crystal; symmetry; case; measured; functional; remark; result
tetragonal NiCo₂O₄; I4₁/amd, no. 141; -; -; r2SCAN; -; "N(E) within ~0.4 eV of EF 0.415 states/eV per atom; spin polarization near EF -99.21 %; largest on-site spin moment 1.541 μB"
chalcopyrite CuGaS₂; -; point defect Ca_Cu, 1 in 10; -; MACE-MPA-0 (machine-learned potential); -; ΔE_sub -2.11 eV
VPt; P4/mmm; (110) surface, 17.0 Å film; -; HSE06; -; work function 4.71 eV
monoclinic PtPdTe₂Se₂(0 1 0) surface; P2₁/c, no. 14; 16.3 Å film; -; rSCAN; -; work function 5.07 eV
CdSiSb₂; -; thin film exposing the (110) face, about 9 Å thick (on the ordered crystal's own axes), with P for the outermost Sb; -; HISS; -; theoretical Eg (direct) 1.234 eV
Y2Sn3Sb; I41/amd; neutral Y-on-Sn antisite (12-fold site), 24-atom cell, from the pure elements; -; PET-MAD-S 1.6 (machine-learned potential); -; formation energy E_f 0.65 eV
trigonal BaMgAg₂In₂; P-3m1, no. 164; -; -; r2SCAN; -; "lattice parameter a 4.770 angstrom; lattice constant c 8.107 angstrom"
tetragonal Ti₂Pd₂GaBi(1 1 0) surface; I-42d, no. 122; 6.5 Å film; -; r2SCAN+D3(BJ); -; specific surface energy 1.86 J/m²
HT-TiPtGe(0 1 0) surface; -; 5.8 Å film; -; r2SCAN; -; N(E) within ~0.2 eV of EF 0.848 states/eV per atom
tetragonal BaCu₂P₂; P4/nmm, no. 129; -; -; r2SCAN+D3(BJ); -; V/N 17.8 Å^3/atom
Sr2MgIr4Sb3; P-4m2; Sn substituting for Sb (5-fold site), 1 in 12; -; PBEsol; -; ΔE_sub 0.09 eV
alpha-cristobalite GeO₂; -; neutral point defect V_Ge, 24-atom cell; -; revTPSS; -; "total spin magnetic moment of the cell 4 μB; largest on-site spin moment 0.806 μB"
triclinic Pb₅Sn₂Se₇; P-1, no. 2; neutral point defect V_Se (next to 5 Pb and 1 Sn), 28-atom cell, from the pure elements; -; LDA; doubtful: it includes the strain energy of another functional's geometry; formation energy E_f 2.35 eV
orthorhombic Zr₃GaN(1 1 0) surface; Cmcm, no. 63; 12.9 Å film; -; r2SCAN; -; specific surface energy 2.16 J/m²
hexagonal Zr₁₀Ga₃Bi₃; P-62m, no. 189; point defect Ta_Zr (next to 3 Bi, 3 Ga and 2 Zr), 10% Ta; -; HSE06; -; N(E) within ~0.4 eV of EF 0.438 states/eV per atom
cubic Mg₆Sb₂N; Fm-3m, no. 225; -; -; LAK; -; V/N 19.4 Å^3/atom
tetragonal Cs₃PtO₄; I4/mmm, no. 139; -; -; MACE-MPA-0 (machine-learned potential); -; "elastic stiffness coefficient c44 5.91 GPa; Poisson's ratio νH in the Hill approximation 0.339; speed of sound (longitudinal, polycrystalline) 2.958 km s⁻¹; polycrystalline transverse sound velocity 1.459 km s⁻¹; Debye temperature derived from elastic moduli 168.1 K"
tetragonal Sr₂AlBiO₆(1 0 0) surface; I4/m, no. 87; 11.1 Å film; -; HSE06; -; electron affinity (EA) 5.01 eV
TiSiC2; P-4m2; -; -; HSE06; -; "theoretical max. energy gap near EF 1.642 eV; theoretical energy separation between the highest filled and lowest empty states 1.642 eV"
TiIr2; C2/m; Fe substituting for Ir (next to 7 Ir and 5 Ti), 1 in 24; -; r2SCAN; -; "lattice parameter a 8.588 angstrom; unit-cell parameter b 3.883 angstrom; lattice constant c 5.418 angstrom; mean distance between the dopant and its 12 nearest neighbours 2.727 angstrom; relative change in volume per atom -0.279 %"
trigonal GaAl₂BP₄(11-20) surface; P3m1, no. 156; 5.5 Å film; -; SevenNet-l3i5 (machine-learned potential); -; specific surface energy 0.48 J/m²
orthorhombic VRh(1 0 0) surface; Cmmm, no. 65; 14.4 Å film; -; HISS; -; work function 4.57 eV
hexagonal TaV₃Te₈; P-6m2, no. 187; -; -; r2SCAN+D3(BJ); -; "N(E) within ~0.4 eV of EF 0.429 states/eV per atom; spin polarization near EF 34.38 %; largest on-site spin moment 1.374 μB"
orthorhombic Nb₅Tl; Cmmm, no. 65; -; -; HISS+SOC; -; theoretical energy gap 0.00 eV
orthorhombic Ga₅AlP₆; Pmm2, no. 25; neutral point defect V_P (site 3 of 4), 24-atom cell; -; r2SCAN; doubtful: the moment doesn't fit the electron count, so bands are partly filled on this k-mesh; "total spin magnetic moment of the cell 0.889 μB; largest on-site spin moment 0.105 μB"
monoclinic ordered Cd₀.₈Hg₀.₂Te(0 1 0) surface; Cm, no. 8; 9.2 Å film; -; PBEsol; -; specific surface energy 0.24 J/m²
monoclinic PbCd₃S₄; Cm, no. 8; -; -; PET-OMAD-S (machine-learned potential); -; lowest zone-center optical phonon frequency (negative if imaginary) 32.79 cm-1
InGa4NAs4; Cm; (010) surface, 7.8 Å film; -; PET-OMAD-S (machine-learned potential); -; specific surface energy 0.49 J/m²
rhombohedral Ca₃ZnMnO₆; R-3c, no. 167; -; ordered moment = 2.36 μB (for Mn, at 5 K, by neutron diffraction, on a powder); AM05; not the ground state; largest on-site spin moment 2.385 μB
tetragonal PdNiCu₄; P4/mmm, no. 123; -; -; r2SCAN; -; N(E) within ~0.2 eV of EF 0.443 states/eV per atom
orthorhombic PdZn₅; Amm2, no. 38; -; -; mBEEF; -; N(E) within ~0.4 eV of EF 0.247 states/eV per atom
CsRb3Au4; R-3m; (11-20) surface, 11.5 Å film; -; HISS; -; electron affinity (EA) 2.41 eV